compound	space group	system	method	E_vac − EF [eV]	experiment
trigonal Li-Pd-Al compound LiPd₂Al₃	P3̄m1, No. 164	(101̄0) surface	r²SCAN	3.6	-
tetragonal calcium iron arsenide (CaFe₂As₂)	I4/mmm, No. 139	(001) surface	r²SCAN	1.8	work function 2.7 eV (122-type iron arsenide, (001) face, photoemission spectroscopy)
monoclinic titanium tantalum osmium germanide (Ti₃TaOs₅Ge)	P2₁/m, No. 11	(221) surface	r²SCAN	4.7	-
hexagonal Hf-Cu compound HfCu₃	P6₃/mmc, No. 194	(101̄0) surface	r²SCAN	4.3	-
orthorhombic Zr-Pt-In compound Zr₅Pt₂In₄	Pnma, No. 62	(410) surface	r²SCAN	4.0	-
MoN2	R-3m	(20-25) surface	r2SCAN+rVV10	6.2	-
cubic magnesium rhodium arsenide (Mg₄Rh₇As₆)	Im3̄m, No. 229	(211) surface	r²SCAN	4.2	-
D88 Ti₅Si₃	-	(112̄2) surface	r²SCAN	3.9	Ti5Si3 (P63/mcm): work function 3.71 eV
ε1-Cu₃Ge	Pmmn, No. 59	(201) surface	r²SCAN	4.6	Cu3Ge (ε1 (orthorhombic), Pmmn): work function 4.47 eV (film, epitaxial on c-plane sapphire, twinned, average over surface, KPFM)
orthorhombic Ti-Ag-Au-Al compound Ti₃AgAu₂Al₃	Cmcm, No. 63	(100) surface	r²SCAN	3.8	-
cubic Rh-Fe-Al compound Rh₂FeAl	Fm3̄m, No. 225	(110) surface	r²SCAN	4.7	-
CaAu3Cd2	P63/mmc	(11-20) surface	r²SCAN	3.8	-
Ti3W2Pt2C4	R-3m	(0001) surface	r²SCAN	4.8	-
tetragonal Co-Zn compound CoZn₃	I4/mmm, No. 139	(114) surface	r2SCAN+rVV10	4.6	-
tetragonal lutetium iron phosphide (LuFe₂P₂)	I4/mmm, No. 139	(103) surface, no spin	r²SCAN	4.0	-
trigonal lanthanum oxide (LaO)	P3̄m1, No. 164	(011̄5) surface	r2SCAN+rVV10	2.6	-
Pd4Al	I4/m	(121) surface	r²SCAN	4.9	-
Zr3AlGe2Si3	Cmcm	(111) surface	r²SCAN	4.0	-
hexagonal Sc-Bi compound Sc₅Bi₃	P6₃/mcm, No. 193	(0001) surface	r2SCAN+rVV10	3.0	-
orthorhombic Mg-Ag-Ga compound Mg₂Ag₃Ga	Cmmm, No. 65	(201̄) surface	r²SCAN	4.2	-
MoBe2	Fd-3m	(311) surface	PBEsol	4.5	-
orthorhombic barium zinc oxide (Ba₄ZnO)	Cmcm, No. 63	(010) surface	r²SCAN	2.4	-
TaPd3	P63/mmc	(0001) surface	r²SCAN	4.8	-
orthorhombic Ta₃B₄As₂	Immm, No. 71	(001) surface	r²SCAN	4.2	-
tetragonal Rh-Zn-Al compound RhZnAl	I4mm, No. 107	(110) surface	PBEsol	4.8	-
hexagonal Th₂CAs	P6₃/mmc, No. 194	(101̄2) surface	r2SCAN+rVV10	2.8	-
Ti4WGe5Sb5	P4/nmm	(001) surface	r²SCAN	4.8	-
monoclinic Sr-Pt-In compound Sr₂Pt₂In	C2/c, No. 15	(113̄) surface	r2SCAN+rVV10	3.1	-
trigonal scandium carbide (Sc₂C)	P3̄m1, No. 164	(011̄2) surface	PBEsol	3.1	-
PtRhO4	P2/m	(10-1) surface	r²SCAN	6.8	-
tetragonal calcium thorium germanide (CaTh₂Ge₂)	P4/mbm, No. 127	(100) surface, another cut	r²SCAN	3.2	-
Y3Ni2RhSb3	Imm2	(100) surface, no spin	PBEsol	3.7	-